Simulation summary

When WNi₄Cu (space group F4̄3m, No. 216) is calculated with PBEsol, the lowest optical phonon at the zone centre (negative if imaginary) is -30.19 cm⁻¹. When SiCO₄ (space group C222₁, No. 20) is calculated with LDA, the volume is 9.7 Å³/atom. We ran PBEsol on InGa₂AlAs₄ (space group P3m1, No. 156) and found that its energy of formation is -0.29 eV/atom. We ran HSE06 on BaSnZnSb₂ (space group Cmc2₁, No. 36) (remark: without LO-TO splitting) and found that its top optical phonon is 153 cm-1. We ran HSE06 on K3In2Br5 (space group I4/mmm) and found that its computed band gap is 2.52 eV. We ran GW (G0W0 from r2SCAN) on Pb₃STeSe (space group Cmcm, No. 63) and found that its computed band gap is 0.69 eV. When PtRhB2 (space group I-4m2) (at 4.5 GPa) is calculated with PET-MAD-S 1.6 (machine-learned potential) (remark: without LO-TO splitting), the top optical phonon is 890 cm-1. When TlSbTeO₆ (space group P312, No. 149) ((0001)-plane biaxial strain: -1%) is calculated with r2SCAN, the volume is 16.5 Å³/atom. When Li₇Sb (space group P6̄m2, No. 187) (lattice fixed to that of Mg₇Sb) is calculated with LDA, the density of states within about 0.2 eV of the Fermi level is 0.306 states/eV per atom. We ran PBEsol on BaGeP (space group P6̄m2, No. 187) and found that its bulk modulus is 48 GPa. Experiment gives SiC (R3m) a volume of 10.34 Å³/atom (diffraction). We ran PBEsol on SiC (space group Amm2, No. 38) and found that its volume is 10.6 Å³/atom. When InGa₃AlN₅ (space group R3m, No. 160) ((0001)-plane biaxial strain: -1.6%) is calculated with PET-OMat-S (machine-learned potential) (remark: without LO-TO splitting), the top optical phonon is 761 cm-1.